DFT results

formula & symmetry & system & functional & remark & result & experiment \\
\hline
tetragonal SrLa$_2$Ti$_2$O$_7$ & I4/mmm & - & PBE & - & magnetization M 0.00 Bohr magnetons per atom & - \\
AlMoSCl4 & P4/n & - & r2SCAN+U+rVV10 & - & calculated direct gap E$_g$^dir 1.47 eV & - \\
monoclinic Li$_2$CaMgF$_6$ & P2$_1$ & - & r2SCAN & - & crystallographic density D$_x$ 2.89 g/cc; decomposition energy ΔE$_d$ (compound minus competing phases) 44 meV atom⁻¹; E$_{coh}$ per atom 4.87 eV/atom & - \\
RbLaW2O8 & P4/nnc & - & HSE06 & - & calculated direct gap E$_g$^dir 6.16 eV; crystallographic density D$_x$ 5.92 g/cc; decomposition energy ΔE$_d$ (compound minus competing phases) -25 meV atom⁻¹ & - \\
orthorhombic LiYZrO$_4$ & Pbcm & - & HSE06 & - & calculated bandgap 5.12 eV & - \\
tetragonal AcAuUO$_6$ & I$\bar{4}$ & - & r2SCAN+rVV10 & - & crystallographic density D$_x$ 8.52 g/cc; decomposition energy ΔE$_d$ (compound minus competing phases) 134 meV atom⁻¹; E$_{coh}$ per atom 5.90 eV/atom & - \\
orthorhombic ordered Sc$_{0.5}$In$_{0.5}$N & Pna2$_1$ & - & r2SCAN & - & crystallographic density D$_x$ 5.22 g/cc; decomposition energy ΔE$_d$ (compound minus competing phases) 150 meV atom⁻¹; E$_{coh}$ per atom 4.99 eV/atom & - \\
tetragonal MgGa$_2$S$_4$ (magnesium thiogallate) & I$\bar{4}$ & - & r2SCAN & - & crystallographic density D$_x$ 3.12 g/cc; decomposition energy ΔE$_d$ (compound minus competing phases) 6 meV atom⁻¹; E$_{coh}$ per atom 3.82 eV/atom & - \\
orthorhombic NaHClF & Ima2 & - & r2SCAN & - & mean atomic volume 15.8 Å³/atom & - \\
tetragonal CsEu$_2$Nb$_3$O$_{10}$ & P4/mmm & - & r2SCAN & - & crystallographic density D$_x$ 6.09 g/cc; decomposition energy ΔE$_d$ (compound minus competing phases) -17 meV atom⁻¹; E$_{coh}$ per atom 6.36 eV/atom; density of states at the Fermi level 0.51 per eV per atom & - \\
orthorhombic Cs$_2$Zn$_3$Se$_4$ & Ibam & - & r2SCAN & - & crystallographic density D$_x$ 4.97 g/cc; decomposition energy ΔE$_d$ (compound minus competing phases) -36 meV atom⁻¹; E$_{coh}$ per atom 2.87 eV/atom & - \\
Heusler Ni$_2$ZrAl & - & - & PBE & - & formation energy -0.61 eV/atom & - \\
orthorhombic BaAg$_2$SnTe$_4$ & I222 & - & HSE06 & - & calculated direct gap E$_g$^dir 0.30 eV & - \\
tetragonal K2PdI2Br4 & I4/mmm & - & r2SCAN+rVV10 & - & crystallographic density D$_x$ 4.30 g/cc; decomposition energy ΔE$_d$ (compound minus competing phases) 35 meV atom⁻¹; E$_{coh}$ per atom 2.69 eV/atom & - \\
half-Heusler MnPdSb & F$\bar{4}$3m & - & PBE & - & magnetization M 1.36 Bohr magnetons per atom & saturation moment per atom = 1.32 μB (C1b) \\
tetragonal Sr$_2$Mn$_4$GeP$_3$ & P4/mmm & double counting: fixed, kelvin: 600 & PBEsol+DMFT at 600 K with a fixed double counting & - & magnetic-ion character at the poorer band edge in DMFT, set to 0 if gapless or if a wide band determines the gap 0.0 % & - \\
triclinic SO$_3$I$_2$Cl & P$\bar{1}$ & - & HSE06+D3 & - & mean atomic volume 22.5 Å³/atom & - \\
tetragonal NaSbSe$_2$ & P4$_1$22 & - & r2SCAN+rVV10 & - & magnetization M 0.00 Bohr magnetons per atom & - \\
V6Ge2C & P-62m & - & r2SCAN & - & magnetization M 0.07 Bohr magnetons per atom & - \\
orthorhombic SrAg$_2$SiS$_4$ & I222 & - & r2SCAN & - & formation energy -1.02 eV/atom & - \\
orthorhombic KBiFe$_2$O$_5$ & Cmc2$_1$ & - & HSE06+D3 & - & mean atomic volume 14.4 Å³/atom & - \\
reidite-type hafnium silicate & - & - & r2SCAN & without LO-TO splitting & ω$_{max}$(Γ) 900 1/cm & HfSiO4 (I41/amd): highest zone-centre phonon = 1022 cm⁻¹ (powder, Raman spectroscopy) \\
Cs3GaPb4 & Cmc21 & - & DD-r2SCANH with spin-orbit coupling & - & calculated bandgap 1.37 eV & - \\
monoclinic Co$_2$CrCl$_6$ & C2/m & - & r2SCAN+U+rVV10 & - & formation energy -1.14 eV/atom & - \\
tetragonal La$_2$ZrN$_2$S$_2$ & I4/mmm & - & r2SCAN+rVV10 & - & calculated bandgap 1.00 eV & - \\
hexagonal TlLuZr$_2$S$_6$ & P6$_3$/mcm & - & r2SCAN+rVV10 & - & mean atomic volume 27.6 Å³/atom & - \\
CuF2·2H2O & C2/m & - & r2SCAN+rVV10 & - & formation energy -1.35 eV/atom & formation enthalpy = -1148 kJ/mol for CuF2(H2O)2, or -1.322 eV/atom (298 K) \\
hexagonal CsTiI$_3$ & P6$_3$/mmc & - & r2SCAN & - & calculated direct gap E$_g$^dir 0.96 eV & - \\
tetragonal Pt$_5$AlP & P4/mmm & - & r2SCAN & - & magnetization M 0.00 Bohr magnetons per atom & - \\
InIrS3 & Pna21 & - & r2SCAN & - & bulk modulus 127 GPa & - \\
tetragonal NaNi$_4$Sn$_2$ & I4/mcm & - & r2SCAN+rVV10 & - & magnetization M 0.00 Bohr magnetons per atom & - \\
SrLa2Si2O8 & R-3m & - & r2SCAN & - & magnetization M 0.00 Bohr magnetons per atom & - \\